DFT results

CrSiTe3 (R-3) by rSCAN -> largest single-site spin moment (m_max) 3.308 μ_B; vs lab value: ordered moment = 2.8 μB (rhombohedral van der Waals layered, single crystal, for Cr, 2 K, isothermal magnetization)
MnZnF4 (P2_1/c), (010) surface, film thickness 9.6 Å by SOGGA (remark: not the ground state) -> largest single-site spin moment (m_max) 4.569 μ_B
BaMnWO6 (P312) by WC -> largest single-site spin moment (m_max) 2.671 μ_B
In6Ga2Te3Se5 (P3m1), neutral In vacancy (site 3 of 6), 48-atom cell by HSE06+D3(BJ) -> largest single-site spin moment (m_max) 0.094 μ_B
InMnF3 (P-1), Bi_Mn, 1 out of 6 by r2SCAN (remark: not the ground state) -> largest single-site spin moment (m_max) 4.389 μ_B
Co2ZnAl3 (P4/mmm), (110) surface, 4.0 Å film by PBEsol -> largest single-site spin moment (m_max) 0.561 μ_B
MgCrF6 (R-3) by r2SCAN+rVV10 -> largest single-site spin moment (m_max) 1.728 μ_B
NpO2 (Fm-3m) by HLE16 -> largest single-site spin moment (m_max) 3.656 μ_B
YbCo2 (Fd-3m) by PBEsol (remark: 4f moments left out) -> largest single-site spin moment (m_max) 0.951 μ_B
Mo2VSe2Te4 (P3m1) by SCAN0 -> largest single-site spin moment (m_max) 1.403 μ_B
NaCrF6 (R-3) by sX-LDA -> largest single-site spin moment (m_max) 1.439 μ_B
Ca2Ta2O7 (C2/m), Mo_Ta, 1 out of 6 by PBEsol (remark: doubtful: two programs disagree under PBEsol) -> largest single-site spin moment (m_max) 0.468 μ_B
CaFeGaO4 (Cmcm) by LDA+U -> largest single-site spin moment (m_max) 4.069 μ_B
Ca2CuFeO3S (P4/nmm), (100) surface, 7.5 Å film by HISS -> largest single-site spin moment (m_max) 4.078 μ_B
In2CuMnS4 (I-42m), Zn_In, 1 out of 8 by HSE12s -> largest single-site spin moment (m_max) 4.524 μ_B
Sr2NiO3Cl, (100)-oriented slab, about 8 Å thick, with manganese in place of the outermost nickel by PBEsol -> largest single-site spin moment (m_max) 2.663 μ_B
FeBi2F8 (C2/m), (010) surface, 11.0 Å film by r2SCAN -> largest single-site spin moment (m_max) 3.531 μ_B
Mg3Nb2O8 (C2/m), F_O (next to 1 Nb), 1 out of 16 by PBEsol (remark: doubtful: differences from other cells or methods may come from unequal k-meshes, smearings or other settings) -> largest single-site spin moment (m_max) 0.402 μ_B
Ba3P2O8 (R-3m), Sc substituting for Ba (6-fold site), 16.7% Sc by r2SCAN+D3(BJ)-ATM (remark: doubtful: the cells may differ in a second way, such as a distortion that only some of them made, so their differences needn't come from the stated change) -> largest single-site spin moment (m_max) 0.664 μ_B
SrAgVO4 (P2_1/m), Zn_Ag, 1 out of 4 by MS1 -> largest single-site spin moment (m_max) 0.246 μ_B
LiThNSe (R-3m), Cd substituting for Li, 1 in 8 by EV93 -> largest single-site spin moment (m_max) 0.076 μ_B
cubic Sc2O3, Ta_Sc (site 1 of 2), 1 out of 16 by r2SCAN -> largest single-site spin moment (m_max) 0.748 μ_B
SrRuTeO6 (P312) by HISS -> largest single-site spin moment (m_max) 1.393 μ_B
Cs2ReFBr5 (I4mm), (100) surface, film thickness 7.5 Å by HISS (remark: not the ground state) -> largest single-site spin moment (m_max) 1.729 μ_B
Tl3CoCl5 (I4/mcm) by PBEsol (remark: doubtful: it relaxed to a cell whose proportions differ from the given one's by over 8%) -> largest single-site spin moment (m_max) 2.339 μ_B
H2MnSeO5 (C2/c) by r2SCAN+rVV10 (remark: not the ground state) -> largest single-site spin moment (m_max) 4.361 μ_B
CrGaSe3 (Cmc21) by r2SCAN -> largest single-site spin moment (m_max) 3.150 μ_B
zircon-type YbVO4, (100) surface, film thickness 3.5 Å by PBEsol (remark: 4f levels left out; 4f moments left out) -> largest single-site spin moment (m_max) 0.000 μ_B
Ag3MnP2O8 (P-1), neutral O interstitial, 42-atom cell by r2SCAN+rVV10 -> largest single-site spin moment (m_max) 3.458 μ_B
zircon-type HoPO4, (110) surface, film thickness 4.9 Å by PBEsol -> largest single-site spin moment (m_max) 3.821 μ_B
scheelite GdNbO4 by r2SCAN+SOC -> largest single-site spin moment (m_max) 6.698 μ_B, magnitude of the largest atomic orbital magnetic moment 0.007 μ_B
MnPt3O8 (R-3m), sheet, 2 layers by r2SCAN+rVV10 (remark: not the ground state) -> largest single-site spin moment (m_max) 2.774 μ_B